## CsInMo2O8 (P-3m1), +2.4% uniaxial strain along [11-20], other dimensions held
DFT (r2SCAN) results
strain energy: 2.411 meV per atom
tension-positive uniaxial stress: 1.880 GPa

## InAl₂P₂As (P3m1, trigonal)
PET-MAD-S 1.6 (machine-learned potential) results
formation energy: -0.54 eV atom⁻¹

## EuNiGa6 (P4/mmm)
DFT (PBEsol) results
stiffness matrix element C33: 144.4 GPa
stiffness matrix element C44: 41.16 GPa
largest local magnetic moment (spin contribution): 6.748 μB
ν (Hill average): 0.282
longitudinal wave velocity of the polycrystalline aggregate: 4.306 km/s
shear sound speed (polycrystalline): 2.374 km/s

## Y₅AgSe₈ (I4̄, tetragonal), applied [001]–[100] shear of +2.25%
HSE12s results
computed direct gap Eg,dir: 2.585 eV
median optical transition energy: 5.293 eV

## C₁₃H₁₆Ru (P1̄, triclinic)
r²SCAN+D3(BJ) results
lowest Γ-point phonon frequency excluding acoustic modes (imaginary reported as negative): 32.92 1/cm

## PtN₂O₂ (R3̄m, rhombohedral), uniaxial [11̄00] strain of +1.2%
r²SCAN+D3(BJ) results
remark: doubtful: two programs disagree under rev-vdW-DF2
unit-cell parameter c: 23.45 Å

## NiPtTe₁₀ (C2/m, monoclinic), ε_biax = -2% in the (001) plane
PBEsol+DMFT results
largest persistent d-electron local moment in the paramagnet: 0.102 μB
largest unscreened (instantaneous) d-shell local moment: 1.014 μB
effective mass enhancement: 1.063

## Ba₂CuWO₆ (I4/mmm, tetragonal)
hybrid DFT (HSE06) results
computed band gap Eg: 2.99 eV

## PtAg₃Cu₄ (Pmm2, orthorhombic)
AM05 results
electronic density of states near the Fermi level (within about 0.2 eV): 0.246 states/eV per atom

## Sc₃WHf₃N₈ (R3̄m, rhombohedral)
MACE-MPA-0 (machine-learned potential) results
Voigt–Reuss–Hill shear modulus: 140.8 GPa
Young's modulus (Voigt–Reuss–Hill average): 345.6 GPa
stiffness matrix element C11: 419.2 GPa
stiffness matrix element C12: 125.1 GPa
stiffness matrix element C13: 113.0 GPa
stiffness matrix element C33: 365.7 GPa

## Pb₂WTiO₆ (C2/m, monoclinic)
HISS results
electronic density of states near the Fermi level (within about 0.2 eV): 0.316 states/eV per atom

## C₄H₅N₃O₅ (P1̄, triclinic), ε_biax = +1.5% in the (001) plane
HSE06+D3 results
unit-cell parameter a: 6.288 Å
cell parameter along the b axis: 7.018 Å
theoretical density: 1.753 g cm⁻³
mean nearest-neighbour distance: 1.135 Å
shortest O–neighbor distance in the first coordination shell: 0.971 Å
maximum first-shell bond length around oxygen: 1.229 Å
expt.: C4H5N3O5 (P-1): a = 6.302, b = 6.923, c = 8.233 Å (single crystal, 170 K, single-crystal X-ray diffraction, on the paper's own axes)

## NaNbWO₆ (P4̄2₁m, tetragonal), +1% biaxial (001) strain at constant perpendicular cell length
GW (G0W0@HSE06) results
computed direct gap Eg,dir: 4.325 eV

## MgCo₂B₂ (I4/mmm, tetragonal)
DFT (PBEsol) results
electronic density of states near the Fermi level (within about 0.2 eV): 0.290 states/eV per atom
Voigt–Reuss–Hill shear modulus: 114.9 GPa
Young's modulus (Voigt–Reuss–Hill average): 288.8 GPa
stiffness matrix element C11: 317.4 GPa
stiffness matrix element C12: 156.8 GPa
stiffness matrix element C13: 126.7 GPa

## C₂₈H₁₆N₂ (C2/c, monoclinic), applied [010]–[001] shear of +1.2%
HSE06+D3(BJ) results
computed band gap Eg: 2.17 eV

## TiMoNbO₆ (P3̄1c, trigonal)
DFT (r2SCAN) results
remark: not the ground state
average volume per atom: 11.2 Å3/atom